Formula; Symmetry; Method; Longitudinal sound velocity vl (polycrystalline) [km s⁻¹]; vt (polycrystal) [km s⁻¹]; Debye temperature from elastic wave velocities [K]; measured
fluorite-type SrCl2; #225; DFT-PBE; 4.159; 2.102; 228.5; longitudinal speed of sound 4.284 km/s (fluorite, single crystal, 298 K, isotropic Hill average from single-crystal elastic constants, Brillouin scattering), transverse speed of sound 2.173 km/s (fluorite, single crystal, 298 K, isotropic Hill average from single-crystal elastic constants, Brillouin scattering), Debye temperature 235.7 K (fluorite, 300 K, from elastic constants, from Hill average velocities, pulse ultrasonic elastic constants)
B2 KCl; #221; r2SCAN+D3(BJ); 4.328; 2.485; 277.4; "KCl (Fm-3m): longitudinal speed of sound 3.93 km/s (from the elastic moduli and density); KCl (NaCl structure, Fm-3m): transverse speed of sound 2.178 km/s (polycrystal, derived from elastic constants and density, VRH average); KCl (cubic, Fm-3m): Debye temperature 235 K"